According to HSE06, a (010) slab of lanthanum iron aluminum carbide (La2Fe2Al2C) [C2/m, no. 12] (8.4 Å film) has a calculated Eg of 0.00 eV.
According to PBEsol, the Mg-Al-Sc-Cd compound Mg3AlSc2Cd2 [Immm, no. 71] has a calculated Eg of 0.00 eV.
At the r2SCAN level, anticotunnite dilithium sulfide shows a calculated Eg of 4.54 eV.
According to HSEsol, a sheet of Cu2MoSe4 [P-42m] (2 layers) has a calculated Eg of 1.60 eV.
At the HISS level, a (010) slab of F1 O7 Ta3 [Cmmm, no. 65] (16.0 Å film) shows a calculated Eg of 4.56 eV.
At the HSE06 level, the (0001) surface of Fe3Pt [P63/mmc] (10.6 Å film) shows a calculated Eg of 0.00 eV.
According to HSE06, a (110) slab of Ti-Ni-Al compound TiNiAl2 [P4/mmm, no. 123] (8.0 Å film) has a calculated Eg of 0.00 eV.
At the HSEsol level, the Fe-Ru-Ni-Cu compound Fe2RuNi2Cu [C2, no. 5] shows a calculated Eg of 0.00 eV.
At the vdW-DF3-opt1 level, hafnium niobium vanadium nitride (HfNb2VN4) [P3m1, no. 156] shows a calculated Eg of 0.00 eV.
At the evGW0@PBEsol level, lead zinc selenide (PbZnSe2) [P63mc, no. 186] shows a calculated Eg of 1.19 eV.
At the HISS level, zirconium niobium nitride (Zr3Nb2N5) [C2/m, no. 12] shows a calculated Eg of 0.00 eV.
According to LDA, S1 Se3 Sn2 [Pmn21, no. 31] has a calculated Eg of 0.57 eV.
According to r2SCAN, a (010) slab of Fe-Ni compound FeNi5 [Cmmm, no. 65] (15.6 Å film) has a calculated Eg of 0.00 eV.
According to r2SCAN, the (110) surface of Cd2SeTe [I-42d] (8.9 Å film) has a calculated Eg of 1.78 eV.
In experiments on bulk ZnSnO3 (R-3), the optical gap is 3.7 eV (at an unstated temperature, by optical absorption). According to HSE06, a (11-20) slab of ilmenite-type zinc tin trioxide (8.0 Å film) has a calculated Eg of 3.12 eV.
At the r²SCAN+rVV10 level, Al2 B1 Ga1 In2 P6 [Cm, no. 8] shows a calculated Eg of 0.92 eV.
According to vdW-DF-cx, the (001) surface of PdCu2 [I4/mmm] (13.4 Å film) has a calculated Eg of 0.00 eV.
At the SOGGA level, a (010) slab of La6 P5 S1 [C2/m, no. 12] (18.9 Å film) shows a calculated Eg of 0.00 eV.
As measured, bulk Rb2Te (phase not stated) has a band gap of 3.3 eV. According to HSE06, a (010) slab of anti-PbCl2-type dirubidium telluride (11.0 Å film) has a calculated Eg of 2.20 eV.
According to HSE06, Al1 N2 Si1 Ti4 [P-6m2, no. 187] has a calculated Eg of 0.00 eV.
According to HSE06, a (100) slab of Ni-Cu-Al compound Ni4Cu3Al [I4/mmm, no. 139] (3.6 Å film) has a calculated Eg of 0.00 eV.
According to SOGGA, an atomically thin sheet of hafnium tin platinum selenide (HfSnPtSe6) [R3, no. 146] (1 layer) has a calculated Eg of 0.88 eV.
According to HSE06, the (001) surface of CaGa2Al [Pnma] (5.6 Å film) has a calculated Eg of 0.00 eV.
At the TASK level, a (110) slab of Hf-Cr-In compound Hf2CrIn [P4/mmm, no. 123] (9.2 Å film) shows a calculated Eg of 0.00 eV.